TlNbOBr4 (space group C2) by SCAN0 -> calculated electronic band gap 2.75 eV
V-Mo-Pd compound V$_{3}$Mo$_{2}$Pd (space group P4/mmm) by hybrid DFT (HSE06) -> calculated electronic band gap 0.00 eV
Ga2Al2PN3 (space group R3m) by HSE12s -> calculated electronic band gap 0.00 eV
La-Li-Ag compound LaLi$_{4}$Ag$_{2}$ (space group I4/mmm), lattice parameters set to LaPd$_{4}$Ag$_{2}$ values by vdW-DF-C09 -> calculated electronic band gap 0.00 eV
gamma-Si$_{3}$N$_{4}$, +1.5% uniaxial strain parallel to [111] by hybrid DFT (HSE06) -> calculated electronic band gap 4.64 eV [observed: unstrained Si3N4 (Fd-3m): band gap 5.05 eV]
Lu-Ti-Ga compound LuTi$_{2}$Ga$_{4}$ (space group I4/mmm), +1.2% uniaxial strain parallel to [001] by DFT (PBEsol) -> calculated electronic band gap 0.00 eV
scandium silver hafnium sulfide ScAgHfS$_{4}$ (space group Imma) by HSEsol -> calculated electronic band gap 1.47 eV
lithium manganese tin selenide Li$_{2}$MnSnSe$_{4}$ (space group I$\bar{4}$), +3% (001) biaxial strain, out-of-plane dimension fixed by SCAN -> calculated electronic band gap 1.83 eV [observed: unstrained Li2MnSnSe4 (orthorhombic): band gap 2.03 eV]
scheelite SrWO4 (space group I41/a) by WC -> calculated electronic band gap 4.35 eV
SnCu$_{2}$MnTe$_{3}$Se (space group Cm) by hybrid DFT (HSE06) (remark: doubtful) -> calculated electronic band gap 0.64 eV
lanthanum gallium telluride La$_{2}$GaTe (space group R$\bar{3}$m) by HISS -> calculated electronic band gap 0.00 eV
indium aluminum phosphide InAl$_{2}$P$_{3}$ (space group Imm2), +1.2% biaxial strain parallel to (001) by DFT (PBEsol) -> calculated electronic band gap 1.40 eV
Cs3Br2I (space group P-3m1), on the lattice of Cs3Cl2I by hybrid DFT (HSE06) -> calculated electronic band gap 5.06 eV
Al$_{2}$In$_{2}$PAs$_{3}$ (space group P3m1), +2.4% biaxial strain parallel to (10$\bar{1}$0) by DD-RSH-CAM -> calculated electronic band gap 1.15 eV
wulfenite (MoPbO$_{4}$) (space group I4$_{1}$/a) by hybrid DFT (HSE06) -> calculated electronic band gap 3.75 eV
Rb2BaSrSb2 (space group P-4m2) by hybrid DFT (HSE06) -> calculated electronic band gap 1.46 eV
H$_{2}$InI$_{5}$ (space group P1) by r2SCAN+D3(BJ)+SOC -> calculated electronic band gap 2.38 eV
potassium beryllium arsenide KBeAs (space group P$\bar{6}$m2) by revPBE0 -> calculated electronic band gap 2.49 eV
TaCr2 (space group Fd-3m), -1% uniaxial strain along [111] by hybrid DFT (HSE06) -> calculated electronic band gap 0.00 eV
Al$_{2}$In$_{2}$P$_{3}$Sb (space group R3m), -1% biaxial strain parallel to (11$\bar{2}$0) by DFT (PBEsol) -> calculated electronic band gap 0.40 eV
CdAg$_{2}$SiSe$_{4}$ (space group I$\bar{4}$2m), -1% uniaxial strain parallel to [001] by B3LYP+SOC -> calculated electronic band gap 1.44 eV
lithium barium silver bromide LiBa$_{2}$AgBr$_{6}$ (space group R3) by hybrid DFT (HSE06) -> calculated electronic band gap 4.33 eV
ZnTe (space group F-43m) by DFT (PBEsol) -> calculated electronic band gap 1.24 eV [observed: band gap 2.39 eV (2 K)]
Y-Cu-Sn compound Y$_{2}$CuSn (space group P4/mmm) by hybrid DFT (HSE06) -> calculated electronic band gap 0.00 eV
cobalt silicide CoSi (space group Pnma), -2.4% biaxial strain parallel to (001) by hybrid DFT (HSE06) -> calculated electronic band gap 0.00 eV
calcium zinc silicide CaZnSi (space group Cmcm) by HSEsol -> calculated electronic band gap 0.00 eV
Ga$_{3}$Al$_{3}$P$_{4}$Bi$_{2}$ (space group Pmm2) by hybrid DFT (HSE06) -> calculated electronic band gap 0.87 eV
In3AlAs4 (space group Pm), on the lattice of In3AlSb4 by hybrid DFT (HSE06) -> calculated electronic band gap 0.00 eV
potassium oxide K$_{2}$O (space group Pnma) by DD-RSH-CAM -> calculated electronic band gap 5.46 eV
scandium aluminum nitride ScAl$_{3}$N$_{4}$ (space group Amm2), -0.8% uniaxial strain parallel to [010] by hybrid DFT (HSE06) -> calculated electronic band gap 4.13 eV
zinc mercury lead oxide ZnHgPb$_{2}$O$_{6}$ (space group R3) by hybrid DFT (HSE06) -> calculated electronic band gap 0.51 eV
W-Au-Pd compound W$_{2}$AuPd$_{3}$ (space group Pmm2), +1.6% uniaxial strain parallel to [001] by MS-PBEl -> calculated electronic band gap 0.00 eV